Computed values

MACE-MPA-0 (machine-learned potential) predicts that monoclinic In5AlPSb5 (No. 8) has an elastic Debye temperature of 196.9 K.
PBEsol predicts that hcp technetium (No. 194) has a volume of 14 Å³/atom. In the lab, Tc (P63/mmc) shows a volume of 14.30 Å³/atom (diffraction).
LDA predicts that trigonal ordered Cd0.5Mg0.5Se (No. 156) has a volume of 26 Å³/atom.
PBEsol gives NbMoCN (P3m1) a density of states within about 0.2 eV of the Fermi level of 0.297 states/eV per atom.
r²SCAN gives orthorhombic Pd2LiAg3H4 (No. 38) (remark: doubtful: it includes the strain energy of another functional's geometry) an energy of formation of 0.0 eV/atom.
PBEsol predicts that orthorhombic HfVO4 (No. 65) (uniaxial strain ∥ [100]: +1.6%) has a lattice constant a of 6.633 Å, a lattice constant b of 6.601 Å, a lattice constant c of 3.055 Å, a density of 7.286 g/cm³, a mean distance to the nearest neighbour of 1.964 Å and a shortest distance from O to its first shell of neighbours of 1.944 Å.
PW91 predicts that trigonal ordered W0.5Mo0.5N (No. 164) has a density of states within about 0.2 eV of the Fermi level of 0.437 states/eV per atom and a mean Fermi velocity of 7.353 10⁵ m/s.
PBE+U gives monoclinic WCrO3F2 (No. 11) an energy of formation of -2.5 eV/atom.
rev-vdW-DF2 gives cubic MgAg (No. 221) a calculated band gap of 0.0 eV. When MgAg (Pm-3m) is measured, the band gap is 0 eV (metallic, no gap).
LDA predicts that trigonal PdPtSbBi (No. 156) has a calculated band gap of 0.0 eV.
PBEsol predicts that tetragonal NaLaHf2O6 (No. 123) has a volume of 14 Å³/atom.
HSE06@PBE gives an ultrathin sheet of SnSb2Te4 (ε_biax = +1.5% in plane) a calculated smallest direct gap of 0.964 eV.
optB88-vdW gives tetragonal NbSiC2 (No. 115) a density of states within about 0.2 eV of the Fermi level of 0.703 states/eV per atom and a mean Fermi velocity of 3.263 10⁵ m/s.
MACE-MPA-0 (machine-learned potential) gives tetragonal Sr2SnTiO6 (No. 123) a volume of 13 Å³/atom.
EAM (force field) predicts that orthorhombic Mo4Ag (No. 69) (uniaxial strain ∥ [010]: +3%) has a volume of 16 Å³/atom.
r²SCAN gives orthorhombic zirconium diphosphide (ZrP2) (No. 62) a density of states within about 0.4 eV of the Fermi level of 0.161 states/eV per atom.